Simulation summary

PBE predicts that BiRuO3 (R3c) has a volume per atom of 12.3 Å³ per atom.
PBEsol predicts that Pr2NiTiO6 (Fm-3m, No. 225) (P = 8 GPa) has a volume per atom of 10.8 Å³ per atom.
r2SCAN predicts that antiperovskite Mn3PdN (remark: not the ground state; doubtful) has a volume per atom of 12.8 Å³ per atom. Experimentally, it has a volume of 12.60 Å³/atom (diffraction).
PBE predicts that CdHgAsCl (P3m1, No. 156) (P = 0.5 GPa) has a volume per atom of 31.2 Å³ per atom.
PBE predicts that Tb2Y4Ni2Ga (Immm, No. 71) has a volume per atom of 24.8 Å³ per atom.
PBEsol predicts that CuZnSi2O6 (R3, No. 146) has a volume per atom of 9.0 Å³ per atom.
GFN1-xTB (tight binding) gives Ge3Si11 (R3m, No. 160) (uniaxial strain ∥ [0001]: +0.5%) a volume per atom of 22.5 Å³ per atom.
PBEsol predicts that ordered Sc0.5Ga0.5N (R-3m, No. 166) has a volume per atom of 10.3 Å³ per atom.
revPBE gives TaAlB4 (Pmmm, No. 47) a volume per atom of 8.9 Å³ per atom.
PBE+D3(BJ) predicts that TiSnS4 (P-3m1, No. 164) (+1.2% (0001) biaxial strain) has a volume per atom of 20.8 Å³ per atom.
r2SCAN predicts that Ca2NF (P-3m1) has a volume per atom of 15.7 Å³ per atom.
PBEsol predicts that hexagonal chromium disilicide (uniaxial strain ∥ [0001]: -2.4%) has a volume per atom of 11.4 Å³ per atom. When unstrained CrSi2 (P6422) is measured, the volume is 12.02 Å³/atom (diffraction).
r2SCAN gives barium titanate (I4/m, No. 87) a volume per atom of 15.3 Å³ per atom. Experimentally, BaTiO3 (R3m) has a volume of 12.84 Å³/atom (diffraction).
optB88-vdW gives 2H-tungsten diselenide (+2.4% (0001) biaxial strain) a volume per atom of 22.2 Å³ per atom. As measured, unstrained WSe2 (P63/mmc) has a volume of 20.15 Å³/atom (diffraction).
PET-MAD-S 1.6 (machine-learned potential) gives ordered W0.125Mo0.875 (P2/m, No. 10) (+2.4% (100) biaxial strain) a volume per atom of 16.3 Å³ per atom.
PET-OMat-S+D3(BJ) (machine-learned potential) predicts that B1 sodium fluoride (-2% (111) biaxial strain) has a volume per atom of 12.0 Å³ per atom. In the lab, unstrained NaF (Fm-3m) shows a volume of 12.44 Å³/atom (303 K, diffraction).